Simulation summary

cobalt rhodite in Fd-3m was studied in GGA-PBE, where its maximum site-projected spin moment equals 2.264 μB. Measurements on it find an ordered moment of 3.11 μB (for Co, at 4 K, by neutron diffraction, on a powder). MgZnO$_{2}$ in P3m1 (-2% uniaxial deformation along [0001]) was studied in PET-OMat-S (machine-learned potential), where its volume equals 12.2 A^3/atom. Within r2SCAN meta-GGA, double perovskite Ba$_{2}$ZnOsO$_{6}$ (at a pressure of 3 GPa) is found to have a near-Fermi-level density of states (DOS, window half-width ≈ 0.2 eV) of 0.447 states/eV per atom, a degree of spin polarisation around E$_{F}$ of 100 % and a maximum site-projected spin moment of 0.876 μB. HfGe$_{2}$Si$_{3}$N$_{8}$ in Cm was studied in GGA-PBEsol, where its volume equals 9.7 A^3/atom. Cs2MnTe2 in Ibam (-3% uniaxial strain along [010]) was studied in SCAN, where its net magnetic moment μ equals 1.00 μ_B/atom. hafnium titanate in Cm (+2% uniaxial deformation along [010]) was studied in GGA-PBE, where its a equals 12.79 angstrom, its lattice constant b equals 3.973 angstrom, its length of lattice vector c equals 6.783 angstrom, its ρ equals 5.850 g/cc, its average nearest-neighbor distance equals 1.919 angstrom and its shortest bond length from O to its first coordination sphere equals 1.739 angstrom. When unstrained HfTiO4 (Pbcn) is measured, the density is 7.21 g/cm³. Sr$_{3}$MgPtO$_{6}$ in R-3c (-0.8% uniaxial deformation along [1-100]) was studied in GGA-PBE, where its mean strain normal to the load axis equals 0.206 %. WRu$_{2}$Al in P4/mmm was studied in GGA-PBE, where its computed energy gap equals 0.00 eV. Within GGA-PBEsol, CuSbF4 in Cmmm (at 2 GPa) is found to have an a of 6.881 angstrom, a ρ of 5.050 g/cc and a volumetric change of -2.832 %. Be in P63/mmc (-0.8% biaxial strain in the (0001) plane) was studied in GGA-PBEsol, where its a equals 2.240 angstrom, its length of lattice vector c equals 3.549 angstrom, its ρ equals 1.940 g/cc, its average nearest-neighbor distance equals 2.196 angstrom, its shortest bond length from Be to its first coordination sphere equals 2.196 angstrom and its first-shell Be bond distance (max.) equals 2.240 angstrom. Experiment gives unstrained Be (hexagonal, P63/mmc) a = 2.27, c = 3.59 Å. Experiment gives unstrained Be (α, P63/mmc) a density of 1847.7 kg/m³ (298.15 K). B2 ZnAu was studied in PET-MAD-S 1.6 (machine-learned potential), where its volume equals 15.6 A^3/atom. Experiment gives ZnAu (Pm-3m) a volume of 16.23 Å³/atom (diffraction). CdZnS$_{2}$ in P-4m2 was studied in HSEsol, where its computed direct gap E$_{g}$,dir equals 2.466 eV. Zr3MoSi4 in Pm (on the lattice of Ti3MoSi4) was studied in r2SCAN meta-GGA, where its near-Fermi-level density of states (DOS, window half-width ≈ 0.2 eV) equals 0.433 states/eV per atom. PbSi2CGe2 in Imm2 (on the lattice of SnSi2CGe2) was studied in GGA-PBEsol, where its near-Fermi-level density of states (DOS, window half-width ≈ 0.2 eV) equals 0.282 states/eV per atom. Cs$_{2}$Ni$_{3}$P$_{2}$I$_{2}$ in Fmm2 (at a pressure of 1 GPa) was studied in GGA-PBEsol, where its directionally averaged hole effective mass (harmonic mean) equals 3.685 mₑ. manganese(II) sulfide in R-3m was studied in revTPSS, where its maximum site-projected spin moment equals 4.170 μB. As measured, MnS (α, Fm-3m) has an ordered moment of 5 μB (for Mn, low temperature, neutron diffraction). half-Heusler ZrCoBi ((110)-plane biaxial strain: +4.5%) was studied in GGA-PBE (remark: doubtful), where its m$_{e}$* equals 1.56 mₑ. BAl3As4 in P-43m was studied in GFN1-xTB (tight binding), where its volume equals 19.3 A^3/atom. Ti$_{2}$Nb$_{3}$VN$_{6}$ in Cm was studied in GGA-PBE, where its near-Fermi-level density of states (DOS, window half-width ≈ 0.4 eV) equals 0.468 states/eV per atom, its degree of spin polarisation around E$_{F}$ equals 0.91 % and its maximum site-projected spin moment equals 0.339 μB. Within MACE-MPA-0+D3(BJ) (machine-learned potential), InGaPSb in P3m1 is found to have a softest optical mode frequency at q = 0 (negative if unstable) of 50.99 cm⁻¹. W$_{3}$MoO$_{12}$ in Amm2 (uniaxially strained by -3% along [100], zero transverse strain) was studied in HSE06@PBE, where its computed energy gap equals 2.00 eV. Within GGA-PBE, Ba$_{2}$NF in P-3m1 (biaxially strained by +4.5% in the (0001) plane, cell otherwise fixed) is found to have an average nearest-neighbor distance of 2.875 angstrom, a shortest bond length from F to its first coordination sphere of 3.064 angstrom and a first-shell F bond distance (max.) of 3.064 angstrom. BaSnO$_{2}$ in P4mm was studied in GGA-PBEsol, where its m$_{e}$* equals 0.42 mₑ. Within B3LYP, diamond (carbon) is found to have a computed direct gap E$_{g}$,dir of 7.508 eV. Measurements on C (Fd-3m) find a smallest direct gap of 7.4 eV (diamond, 298 K).